1. double perovskite Ba$_{2}$EuSbO$_{6}$: PBE0 computed band gap 4.53 eV
2. lanthanum oxytelluride (La$_{2}$O$_{2}$Te) (#139): PBE volume 22.6 Å³/atom [observed: volume = 22.13 Å³/atom (diffraction)]
3. PbBiO$_{2}$Cl (#63): r²SCANh lattice constant a 5.634 Å, lattice constant b 12.496 Å, lattice constant c 5.574 Å [observed: a = 5.627, b = 12.425, c = 5.575 Å (diffraction, on the paper's own axes)]
4. tin(IV) fluoride (SnF$_{4}$) (#139): vdW-DF2 computed band gap 2.80 eV
5. zero-dimensional perovskite Cs4PbBr6 (R-3c): HSE06+D3 formation energy -1.76 eV/atom
6. W5B21 (P63/m): PBE+D3 volume 8.4 Å³/atom
7. ferberite (FeWO4) (P2/c): vdW-DF3-opt2 (remark: in its own antiferromagnetic order) magnetic moment 0.00 μB/atom
8. Na$_{3}$Li(SO$_{4}$)$_{2}$·6H$_{2}$O (#161): HSE06+D3 elastic constant C33 61.7 GPa, elastic constant C44 15.7 GPa, elastic constant C66 18.0 GPa
9. rock-salt rubidium iodide (#225): HSE06 bulk modulus 10 GPa [observed: bulk modulus = 10.6 GPa (rocksalt, 293 K)]
10. Tl$_{2}$Hg$_{3}$Te$_{4}$ (#15): r²SCANh volume 34.1 Å³/atom [observed: volume = 31.42 Å³/atom (293 K, diffraction)]
11. skutterudite rhodium triarsenide: r²SCAN+D4 lattice constant a 8.469 Å [observed: a = 8.443 Å (skutterudite, 298 K)]
12. zirconium silicon sulfide (ZrSiS) (#129): MS2 (remark: without LO-TO splitting) highest zone-center phonon 348 cm-1 [observed: highest zone-centre phonon = 347 cm⁻¹ (tetragonal PbFCl-type, single crystal, 300 K, Raman spectroscopy)]
13. MnPd (#221): rev-vdW-DF2 formation energy -0.28 eV/atom
14. KSbSe2 (P-1), on the r2SCAN+rVV10 structure: HISS computed least direct gap 2.35 eV
15. tremolite Ca$_{2}$Mg$_{5}$Si$_{8}$O$_{22}$(OH)$_{2}$: BLYP lattice constant a 10.095 Å, lattice constant b 18.354 Å, lattice constant c 5.383 Å, cell angle β 103.97 degrees
16. tetragonal cesium superoxide (#139): r²SCAN+D3 computed band gap 0.27 eV
17. Ba$_{4}$Ag$_{3}$Ge$_{20}$ (#223): PBE0 lattice constant a 10.886 Å [observed: a = 10.847 Å (clathrate type I, 298 K)]
18. A15 Zr3Au (Pm-3n): AM05 volume 20.2 Å³/atom [observed: volume = 20.64 Å³/atom (diffraction)]
19. YAB (YAl3(BO3)4) (R32): r2SCAN bulk modulus 206 GPa
20. cubic SrTiO3 (Pm-3m): r²SCAN+D4 elastic constant C33 359 GPa, elastic constant C44 124 GPa, elastic constant C66 124 GPa [observed: C44 = 122 GPa (cubic perovskite, single crystal, 300 K, resonant ultrasound spectroscopy)]
21. Mg$_{10}$Si$_{3}$O$_{14}$(OH)$_{4}$ (#34): r²SCANh volume 8.8 Å³/atom [observed: volume = 8.94 Å³/atom (diffraction)]
22. CuAu-I-type platinum manganese: r²SCAN+D3 spin moment of Mn 4.01 μB [observed: ordered moment = 4.3 μB (tetragonal, for Mn, 290 K)]
23. K$_{2}$EuSiSe$_{5}$ (#14): r2SCAN magnetic moment 0.78 μB/atom
24. CrSi (P213): r²SCAN+D4 lattice constant a 4.602 Å [observed: a = 4.629 Å (cubic B20, X-ray diffraction)]